Calculated properties

Within r2SCAN+rVV10, orthorhombic Sc1 Ti1 (space group Pbcm) is found to have a K_0 of 68 GPa. InGa3O6 (space group Cm) was studied in r²SCAN, where its K_0 equals 100 GPa. rhombohedral La6 Mo1 O12 (space group R3̄) was studied in r²SCAN, where its K_0 equals 130 GPa. ThPd2Si2 (space group I4/mmm) was studied in r²SCAN, where its K_0 equals 155 GPa. Within r²SCAN, Ta11Rh4 (space group P42/mnm) is found to have a K_0 of 237 GPa. FeAs2O6 (space group P-31m) was studied in r²SCAN, where its K_0 equals 167 GPa. Within r²SCAN, hexagonal Hg2 K1 Pd3 (space group P6/mmm) is found to have a K_0 of 79 GPa. cubic Hf7 O16 Os1 (space group Fm3̄m) was studied in r²SCAN, where its K_0 equals 277 GPa. Within r²SCAN, orthorhombic C1 Pt1 Ti3 (space group Cmcm) is found to have a K_0 of 188 GPa. hexagonal Cu1 Ni4 Tb1 (space group P6̄m2) was studied in r²SCAN, where its K_0 equals 158 GPa. Within r²SCAN, monoclinic B4 Ce2 Ni5 (space group C2/m) is found to have a K_0 of 144 GPa. trigonal As2 Sb4 Se3 (space group P3̄m1) was studied in r2SCAN+rVV10, where its K_0 equals 36 GPa. Within r2SCAN+D4, ErSeI (space group Pmmn) is found to have a K_0 of 19 GPa. Within r2SCAN+rVV10, BeSnSb2 (space group I-42d) is found to have a K_0 of 54 GPa. cubic Ca24 Hf3 O32 Ru1 (space group Pm3̄m) was studied in r²SCAN, where its K_0 equals 110 GPa. rocksalt CdS was studied in r²SCAN, where its K_0 equals 82 GPa. In experiments on CdS (P63mc), the bulk modulus is 62 GPa. Within r²SCAN, tetragonal Mo4 Nb1 Si3 (space group I4/mcm) is found to have a K_0 of 242 GPa. 2H-YCuO2 (space group P63/mmc) was studied in r²SCAN, where its K_0 equals 128 GPa. Within r2SCAN+rVV10, MgAl2Se4 (space group R-3m) is found to have a K_0 of 37 GPa. Within r2SCAN+rVV10, tetragonal F4 Pd1 Sr1 (space group I4/mcm) is found to have a K_0 of 77 GPa. Within GGA-PBEsol, orthorhombic Ca3 Ir1 Zn2 (space group Pnma) is found to have a K_0 of 40 GPa. marcasite-type RuSb2 (space group Pnnm) was studied in r²SCAN, where its K_0 equals 126 GPa. Within r²SCAN, 2H-AgAlO₂ is found to have a K_0 of 175 GPa. rhombohedral Sb8 Te9 (space group R3̄m) was studied in r2SCAN+rVV10, where its K_0 equals 33 GPa. Within r2SCAN+U, orthorhombic Mg1 O7 V3 (space group Pnma) is found to have a K_0 of 80 GPa. Within GGA-PBEsol, orthorhombic B6 Mn5 (space group Cmmm) is found to have a K_0 of 277 GPa. forsterite (Mg₂SiO₄) was studied in r²SCAN, where its K_0 equals 132 GPa. As measured, Mg2SiO4 (Pnma) has a bulk modulus of 129 GPa (olivine, single crystal, Brillouin scattering). Within r²SCAN, monoclinic Cu2 Ga2 S1 Te3 (space group C2) is found to have a K_0 of 60 GPa. Within GGA-PBEsol, tetragonal In1 La5 Se4 (space group I4/m) is found to have a K_0 of 68 GPa. Within r²SCAN, rhombohedral Sb4 Sc5 Se1 (space group R3̄m) is found to have a K_0 of 72 GPa. L21 Ni₂NbAl was studied in r²SCAN, where its K_0 equals 199 GPa. Within r²SCAN, cubic Al1 Co2 Si1 (space group Fm3̄m) is found to have a K_0 of 222 GPa.